According to OFR2, D023 hafnium trialuminide has a lattice constant a of 3.966 Å and a lattice constant c of 17.016 Å. Experimentally, it has a = 3.988, c = 17.157 Å (diffraction).
At the vdW-DF2 level, zircon-type yttrium chromate(V) shows a lattice constant a of 7.243 Å and a lattice constant c of 6.401 Å. In the lab, YCrO4 (I41/amd) shows a = 7.089, c = 6.281 Å (zircon, 300 K, powder XRD).
At the HSE06 level, B2 HfRu in Pm-3m shows a lattice constant a of 3.218 Å. Measurements on it find a = 3.225 Å (diffraction).
At the PBE level, cubic PrRu4P12 in Im-3, #204 shows a lattice constant a of 8.105 Å. Experimentally, it has a = 8.042 Å (filled skutterudite).
At the BLYP level, defect chalcopyrite ZnGa2Se4 in I-4 shows a lattice constant a of 5.767 Å and a lattice constant c of 11.323 Å. In experiments on it, a = 5.496, c = 10.99 Å (thiogallate).
According to HSE06+D3, NaBH4 in P42/nmc has a lattice constant a of 4.212 Å and a lattice constant c of 5.717 Å. In the lab, it shows a = 4.332 Å (low-temperature tetragonal, below 190 K, X-ray diffraction).
At the rVV10 level, antifluorite diberyllium boride in Fm-3m, #225 shows a lattice constant a of 4.565 Å. Experiment gives it a = 4.661 Å (fluorite type).
According to rev-vdW-DF2, cubic YNiSb in F-43m, #216 has a lattice constant a of 6.325 Å. As measured, it has a = 6.312 Å (diffraction).
At the r2SCANh level, tetragonal La4InSbS9 in P4_12_12, #92 shows a lattice constant a of 10.360 Å and a lattice constant c of 28.370 Å. Experimentally, it has a = 10.273, c = 28.312 Å (293 K, diffraction).
According to AM05, cubic YbIn3 in Pm-3m, #221 has a lattice constant a of 4.558 Å. Experimentally, it has a = 4.616 Å (ordered Cu3Au type).
At the r2SCAN+D3 level, hexagonal potassium nonahydridorhenate(VII) in P-62m, #189 shows a lattice constant a of 9.419 Å and a lattice constant c of 5.439 Å. Measurements on K2ReH9 (P-62m) find a = 9.599, c = 5.549 Å (diffraction).
At the r2SCAN+D4 level, tetragonal zirconium trialuminide shows a lattice constant a of 3.990 Å and a lattice constant c of 17.178 Å. In experiments on ZrAl3 (I4/mmm), a = 4.014, c = 17.315 Å (powder X-ray diffraction).